TiP (P-6m2) by HISS (remark: without LO-TO splitting) -> highest zone-center phonon frequency 345 cm-1
B31 nickel monosilicide, +2.25% uniaxial strain along [010] by DFT (PBEsol) -> volume 11.8 Å³/atom; vs lab value: unstrained NiSi (Pnma): volume 12.09 Å³/atom (diffraction)
YMn2Al2C (P4/mmm) by HSE06 hybrid DFT (remark: doubtful: the cell isn't fully relaxed) -> volume 14.6 Å³/atom
cadmoselite (cadmium selenide), -0.75% uniaxial strain along [11-20] by DFT (PBEsol) -> volume 28.1 Å³/atom; vs lab value: unstrained CdSe (P63mc): volume 28.05 Å³/atom (diffraction)
YDS (Fd-3m) by HSE06 hybrid DFT -> calculated smallest direct gap 6.879 eV
CaAlGa3O7 (P1) by DFT-LDA (remark: doubtful: it includes the strain energy of another functional's geometry) -> energy of mixing from CaGa4O7 and CaAl4O7 in the C2/c structure 2.786 meV/atom
Ni3Si (Pm-3m), -1% uniaxial strain along [110] by HSE03 -> density of states within about 0.2 eV of the Fermi level 0.387 states/eV per atom, mean Fermi velocity 1.929 10⁵ m/s, energy relative to the unstrained cell 0.967 meV/atom, uniaxial stress, positive in tension -3.100 GPa
Cd3Hg2S4Te (Imm2), -1.5% biaxial strain in the (100) plane by GW (G0W0@r2SCAN) -> calculated smallest direct gap 0.733 eV
Ni7Al (I4/mmm), -0.75% biaxial strain in the (100) plane by DFT (PBEsol) (remark: without LO-TO splitting) -> highest zone-center phonon frequency 349 cm-1
Ba2PbF6 (Immm), +0.8% biaxial strain in the (010) plane by DD-RSH-CAM -> calculated smallest direct gap 9.327 eV
InSnF5 (Immm), +0.75% biaxial strain in the (001) plane by r2SCAN meta-GGA -> lattice constant a 4.152 Å, lattice constant b 7.728 Å, lattice constant c 9.072 Å, density 3.748 g/cm³, mean distance to the nearest neighbour 2.057 Å, shortest distance from F to its first shell of neighbours 1.938 Å
SnO (Pca21), at 4 GPa by rVV10 -> calculated smallest direct gap 1.847 eV; vs lab value: SnO (P4/nmm) at ambient pressure: smallest direct gap 2.5 eV
Rb2Li2TeSe (Imma), +2% uniaxial strain along [001] by r2SCAN meta-GGA -> longest distance from Te to its first shell of neighbours 2.900 Å, mean transverse strain -0.481 %
SrH2PbO2BrCl (Cm) by MACE-MPA-0+D3(BJ) (machine-learned potential) -> formation energy -1.82 eV/atom
VRh3 (Pm-3m), +2.4% uniaxial strain along [001], other dimensions held by HSE06 hybrid DFT (remark: without LO-TO splitting) -> highest zone-center phonon frequency 239 cm-1
ZGP (P-4m2) by DFT (PBEsol) (remark: doubtful: the gap is so narrow that the bands may be crossed or inverted) -> calculated band gap 0.13 eV; vs lab value: ZnGeP2 (chalcopyrite, I-42d): band gap 2.2 eV (298 K)
ThOHI (R-3m) by DFT-LDA -> volume 18.8 Å³/atom
Al2TeSe4 (I4/m) by r2SCAN meta-GGA -> lattice constant a 7.688 Å, lattice constant c 6.365 Å, density 4.392 g/cm³, mean distance to the nearest neighbour 2.473 Å, shortest distance from Te to its first shell of neighbours 2.840 Å, longest distance from Te to its first shell of neighbours 2.840 Å
Ga4BSb5 (Imm2) by HISS+SOC -> calculated band gap 0.76 eV
Bi2P2Te4IBr3 (Cm) by r2SCAN+rVV10 (remark: doubtful: it includes the strain energy of another functional's geometry) -> energy of mixing from BiPTe2I2 and BiPTe2Br2 in the Pm structure 2.687 meV/atom
Zn3Te2Se (Immm) by r2SCAN meta-GGA (remark: without LO-TO splitting) -> highest zone-center phonon frequency 141 cm-1
CuSi2P3 (Imm2) by r2SCAN meta-GGA -> lowest optical phonon at the zone centre (negative if imaginary) 97.47 cm⁻¹, mean lattice thermal conductivity at 300 K 29.74 W/(m K), mean lattice thermal conductivity at 300 K with a single isotope of each element 30.23 W/(m K)
Nb4TiMo (P-3m1) by DFT (PBEsol) (remark: without LO-TO splitting) -> highest zone-center phonon frequency 249 cm-1
CsNdS2 (P63/mmc), at 2 GPa by LDA+U -> largest spin moment on one atom 2.957 μB
SrCaPt2Ga (Imm2), -1% biaxial strain in the (010) plane by DFT (PBEsol) -> volume 21.6 Å³/atom
V2TaSi2 (P4/mbm) by r2SCAN meta-GGA -> volume 13.9 Å³/atom
TiSi3C4 (Amm2) by WC (remark: doubtful) -> hole mass (harmonic mean over directions) 1.451 m_e
HfTiSe4 (C2/m) by HISS -> calculated smallest direct gap 0.802 eV
A15 Ta3Au, +1% biaxial strain in the (001) plane by EAM (force field) -> lowest optical phonon at the zone centre (negative if imaginary) 64.47 cm⁻¹
LaPbSbO6 (P312) by PBEsol+D3 -> calculated smallest direct gap 2.358 eV
Sc2AlN3 (I4/mmm) by mBJ -> calculated band gap 1.25 eV
Zr3Si5 (P-62m) by r2SCAN meta-GGA -> density of states within about 0.2 eV of the Fermi level 0.518 states/eV per atom